Calculated properties

We ran HSE06 hybrid DFT on Al incorporated on the Si sublattice (AlSi) (site 4 of 4) in HfSi2C3 (space group #156) (6.25% Al-doped) (remark: doubtful) and found that its theoretical widest gap near the Fermi level is 1.539 eV, its net spin moment of the cell is 0.000 μB and its largest spin moment on one atom is 0.000 μB. We ran r2SCAN+rVV10 on BaLa2S4 (space group #122) and found that its theoretical widest gap near the Fermi level is 2.441 eV and its theoretical gap between filled and empty levels is 2.441 eV. When Ga6PAs5 (space group #115) is calculated with r2SCAN meta-GGA, the theoretical widest gap near the Fermi level is 1.137 eV and the theoretical gap between filled and empty levels is 1.137 eV. We ran r2SCAN+rVV10 on Co incorporated on the Pt sublattice (CoPt) in PtN2O2 (space group #166) (1 out of 7) and found that its theoretical widest gap near the Fermi level is 1.235 eV and its theoretical gap between filled and empty levels is 0.000 eV. As measured, undoped MoO3 (Pnma) has an optical gap of 3.05 eV (direct edge, optical spectra). When Sn incorporated on the Mo sublattice (SnMo) in molybdic oxide-II (space group #11) (1 out of 8) is calculated with r2SCAN+rVV10, the theoretical widest gap near the Fermi level is 0.878 eV and the theoretical gap between filled and empty levels is 0.878 eV. When WAlO4 (space group #12) is calculated with TM, the theoretical widest gap near the Fermi level is 1.180 eV and the theoretical gap between filled and empty levels is 1.180 eV. We ran r2SCAN meta-GGA on Bi substituting for Te in Ag2ZnSnS3Te (space group P1) (1 in 5) and found that its theoretical widest gap near the Fermi level is 0.229 eV and its theoretical gap between filled and empty levels is 0.113 eV. When Cs2OsZnC6N6 (space group Fm-3m) is calculated with HSE06 hybrid DFT, the theoretical widest gap near the Fermi level is 5.311 eV and the theoretical gap between filled and empty levels is 5.311 eV. When Pb4Se3Te (space group Cmmm) is calculated with HSE06 hybrid DFT, the theoretical widest gap near the Fermi level is 0.688 eV and the theoretical gap between filled and empty levels is 0.688 eV. We ran HSE06 hybrid DFT on Cs incorporated on the K sublattice (CsK) in KNaC2 (space group #62) (1 out of 8) and found that its theoretical widest gap near the Fermi level is 5.301 eV and its theoretical gap between filled and empty levels is 5.301 eV. When Sb incorporated on the P sublattice (SbP) (site 3 of 3) in Ga3Al2P5 (space group #5) (1 out of 15) is calculated with PBE0-1/3, the theoretical widest gap near the Fermi level is 3.273 eV and the theoretical gap between filled and empty levels is 3.273 eV. Experiment gives TiS3 (P21/m) a band gap of 0.9 eV (77 K, photocurrent spectroscopy). When TiS3 (space group P21/m) is calculated with HSEsol, the theoretical widest gap near the Fermi level is 1.022 eV and the theoretical gap between filled and empty levels is 1.022 eV.